Q: What does r²SCAN with the gap of HSE06, with independent particles give for rhombohedral LiLuTi2O6 in R3?
A: The largest principal value of the long-wavelength refractive index n∞ is 2.13 and the effective single-oscillator energy is 8.4 eV.

Task: estimate the r²SCAN+U result for monoclinic Nd3Ni2TaO9 in P2_1/c.
Answer: K0 165 GPa

Task: estimate the GGA-PBEsol result for monoclinic LiGaTi2O6 in C2/m.
Answer: ion-clamped dielectric constant 5.05, lowest Γ-point optical vibrational wavenumber -131 1/cm and highest zone-centre vibrational frequency including the LO shift 775 1/cm

Q: What does r²SCAN give for wurtzite InSb (11-20) in P6_3mc?
A: The E_surf is 0.39 J/m^2.

Q: What does HSE06 give for trigonal LuBi3O6 in P31c?
A: The theoretical minimum direct energy gap is 2.70 eV.

Q: What does r²SCAN give for triclinic Bi6RuO12 in P-1?
A: The K0 is 81 GPa.

Q: What does r²SCAN+rVV10 give for monoclinic BiSbSe4 in Cm?
A: The average volume per atom is 27.6 Å^3/atom.

Q: What does HSE06 give for hexagonal Mg3Ru3Al2B16 in P-62m?
A: The theoretical Eg is 0.00 eV.

Task: estimate the HSE06 result for monoclinic Si3F10 in C2.
Answer: average volume per atom 19.6 Å^3/atom

Task: estimate the phonons alone in PBEsol, with the spins held in order, at 300 K result for orthorhombic Fe2Ni3Cu in Cmmm.
Answer: resistivity due to electron-phonon scattering at room temperature 3.65 micro-ohm cm and phonon-limited electron mean free path at room temperature 45.0 nm

Task: estimate the HSE06 with spin-orbit coupling result for alpha-Mg3Bi2 in P-3m1.
Answer: HSE06 band gap including spin–orbit coupling 0.00 eV and E_inv (HSE06, negative for inverted bands) -0.17 eV

Q: What does GGA-PBEsol give for CaPd in Cmcm?
A: The average volume per atom is 22.5 Å^3/atom.

Q: What does r²SCAN+U give for monoclinic KCoMn2O6 in C2/m?
A: The average volume per atom is 11.2 Å^3/atom.

Task: estimate the r²SCAN+rVV10 result for tetragonal LiHgAsS4 (110) in I-4.
Answer: E_surf 0.41 J/m^2

Task: estimate the r²SCAN result for BeZr6Cl12 in R-3.
Answer: ρ 3.58 g/cm³, ΔE vs. competing phases -31 meV per atom and cohesive energy per atom 4.72 eV per atom

Q: What does strained cells' levels (r²SCAN, without spin-orbit coupling) give for monoclinic Ga2Te3 in Cc?
A: The deformation potential constant for holes is 2.5 eV.

Q: What does r²SCAN give for triclinic Cd2Se7O16 in P1?
A: The average volume per atom is 16.1 Å^3/atom.

Q: What does r²SCAN+rVV10 give for monoclinic CdZn2I6 in Pc?
A: The average volume per atom is 42.4 Å^3/atom.

Task: estimate the r²SCAN+rVV10 result for Sn in I-43m (no spin).
Answer: average volume per atom 38.2 Å^3/atom
When Sn (I41/amd) is measured, the volume is 27.05 Å³/atom (diffraction).

Q: What does GGA-PBEsol give for YTa2NbO6 in Cmcm?
A: The G-modulus is 114 GPa and the elastic modulus (E) is 282 GPa.

Task: estimate the r²SCAN result for tetragonal DyFe2Co9 in P4/mbm (remark: 4f moments left out).
Answer: largest local moment 3.13 μ_B, saturation magnetization 1.64 T, absolute value of the spin polarization at EF 68 % and E(lowest non-FM order) − E(FM) 114 meV per magnetic atom

Q: What does r²SCAN+rVV10 give for Y2ZnGaGeAsO2 in R3m?
A: The magnetization M is 0.00 μB/atom.

Q: What does r²SCAN give for tetragonal CuGaSi2As4 in I-4?
A: The G-modulus is 51 GPa and the elastic modulus (E) is 127 GPa.

Q: What does r²SCAN+D4 give for trigonal Li6BiTe2 (11-20) in P-3m1?
A: The E_surf is 0.32 J/m^2.